SiC [#166] by GGA-PBE → calculated Eg^dir 1.828 eV; vs experimental value: SiC (3C, F-43m): smallest direct gap 6.0 eV (298 K)
ordered Sn0.5Ge0.25Si0.25O2 [#156] by GGA-PBE → conduction-band effective mass 0.36 m_e
ordered Hg0.25Cd0.75S0.5Se0.5 [#156], under biaxial strain of +3% in the (0001) plane, other dimensions fixed by GGA-PBEsol (remark: without LO-TO splitting) → highest phonon wavenumber at q = 0 (without LO–TO splitting) 264 cm⁻¹
NbLaO4 [#115] by HSE06@PBE → calculated Eg^dir 3.933 eV; vs experimental value: NbLaO4 (monoclinic fergusonite, C2/c): band gap 4.35 eV (powder, UV-vis diffuse reflectance)
Ti2BiNaO6 [#99] by MACE-MPA-0 (machine-learned potential) (remark: doubtful: it relaxed to a cell whose proportions differ from the given one's by over 8%) → energy relative to the P4/mmm phase -57.73 meV per atom
ordered Sc0.6In0.2Al0.2N [#8] by r²SCAN → lattice parameter along the a axis 10.49 angstrom, b lattice parameter 3.155 angstrom, unit cell dimension c 7.700 angstrom, ρ 5.185 g cm⁻³, mean NN distance 2.172 angstrom, β (conventional cell) 119.4 °
SrBaAsI [#160] by PET-OMAD-S (machine-learned potential) → average volume per atom 37 A^3/atom
GaB5P6 [#8] by GGA-PBEsol (remark: doubtful: the gap is so narrow that the bands may be crossed or inverted) → calculated band-gap energy 0.1 eV
Ti2PbSrO6 [#225] by r²SCAN (remark: doubtful) → harmonic mean of the directional hole effective masses 1.405 m_e
Cd2SeTe [R-3m], +1.5% shear strain between [1-100] and [0001] by r²SCAN → calculated band-gap energy 0.0 eV
MoW2Ta [#15] by r²SCAN → formation energy -0.1 eV atom⁻¹
K5SnAs3 [P21/c], +1% biaxial strain in the (001) plane by GGA-PBEsol → lattice parameter along the a axis 9.299 angstrom, b lattice parameter 8.340 angstrom, unit cell dimension c 17.67 angstrom, ρ 3.071 g cm⁻³, mean NN distance 3.026 angstrom, smallest first-neighbour distance of arsenic 2.636 angstrom; vs experimental value: K5SnAs3 (P21/c): a = 9.219 Å (single crystal, 293 K, single-crystal X-ray diffraction, on the paper's own axes)
Zn2PBr, sheet, uniaxial strain εxx = -1.5%, x ∥ shortest lattice vector by PBEsol+D3 (remark: doubtful) → ionization potential (IP) 4.3 eV
ordered NiGe0.25Si0.75 [#146], under biaxial strain of +2.4% in the (0001) plane, other dimensions fixed by r²SCAN → DOS within ~0.2 eV of EF 0.346 states/eV per atom, energy relative to the unstrained structure 15.90 meV per atom, direction-averaged in-plane stress σip (positive for tension) 8.615 GPa
WTiCN [#160] by WC (remark: doubtful: it includes the strain energy of another functional's geometry) → formation energy -0.9 eV atom⁻¹
SnSTe [#160] by PBE+D3(BJ) → average volume per atom 26 A^3/atom
Au4N3Cl3 [#5], [010] axis strained uniaxially by +3% by GGA-PBEsol → largest Cl–ligand distance in the first coordination shell 2.497 angstrom
Mo2WReS8 [#187] by PBE+D3(BJ) → DOS within ~0.4 eV of EF 0.251 states/eV per atom
GeTe, sheet by GGA-PBEsol → formation energy 0.0 eV atom⁻¹
PdRuGe [#129], -1.5% (001) biaxial strain by GGA-PBEsol → DOS within ~0.2 eV of EF 1.281 states/eV per atom, maximum local spin moment 0.000 Bohr magnetons
NbZrHfN3 [#107], +2% (110) biaxial strain by r²SCAN (remark: doubtful: the average over energy may be far from the value at the Fermi level itself, and can even change the other way) → DOS within ~0.2 eV of EF 0.324 states/eV per atom
SnAsSe3, sheet, uniaxial strain of +4.8% in the sheet plane, transverse to the shortest primitive vector by GGA-PBEsol → mean NN distance 2.472 angstrom, vertical distance between the top and bottom atoms 3.676 angstrom, smallest first-neighbour distance of selenium 2.361 angstrom, largest Se–ligand distance in the first coordination shell 2.408 angstrom, transverse in-plane strain ε_trans -3.327 %
ordered Ga0.75Al0.25Sb [#8] by GGA-PBEsol → ρ 5.235 g cm⁻³, mean NN distance 2.645 angstrom, lattice parameter along the a axis 16.07 angstrom, b lattice parameter 4.318 angstrom, unit cell dimension c 7.470 angstrom, β (conventional cell) 117.7 °
AlSc2Y2N5 [#139] by PET-OMAD-S (machine-learned potential) → bulk elastic modulus 177 GPa
Sn2PbBaO6 [#123] by SevenNet-0 (machine-learned potential) → elastic tensor component C44 71.77 GPa
hcp Pd [P63/mmc], -1% biaxial strain in the (10-10) plane by GGA-PBEsol → unit cell dimension c 4.514 angstrom, ρ 12.19 g cm⁻³, mean NN distance 2.692 angstrom, smallest first-neighbour distance of palladium 2.692 angstrom, largest Pd–ligand distance in the first coordination shell 2.759 angstrom, out-of-plane strain ε⊥ for the (10-10) orientation 1.316 %; vs experimental value: unstrained Pd (Fm-3m): density 12.02 g/cm³ (at STP)
TaPO [#12] by SevenNet-l3i5 (machine-learned potential) → formation energy -1.3 eV atom⁻¹
AgTlSe2 [I-4m2] by r²SCAN+rVV10 → formation energy 0.0 eV atom⁻¹
B2 CsI by r²SCAN → conduction-band effective mass 0.30 m_e; vs experimental value: electron mass 0.96 m_e (CsCl type, polaron mass)
ordered WSe1.25Te0.75 [#156], [1-100] axis strained uniaxially by -1% by PBE+D3(BJ) → average volume per atom 21 A^3/atom
rutile TiO2 [#136], under biaxial strain of +1.5% in the (001) plane, other dimensions fixed by GFN1-xTB (tight binding) → lowest optical-branch frequency at the BZ center (negative for an imaginary mode) -186.7 cm⁻¹
Sc2Ge2Te5 [P-3m1] by RPBE (remark: doubtful: it includes the strain energy of another functional's geometry) → formation energy -0.7 eV atom⁻¹